strontiofluorite (SrF₂) was studied in DFT-PBEsol, where its mean clamped-ion dielectric constant equals 2.280, its long-wavelength refractive index n∞ averaged over polarisation directions equals 1.510 and its optical anisotropy Δn (ne − no) equals 0.000. As measured, SrF2 (Fm-3m) has an electronic permittivity of 2.07 (on a single crystal) and a refractive index of 1.442 (at 589 nm, 298 K).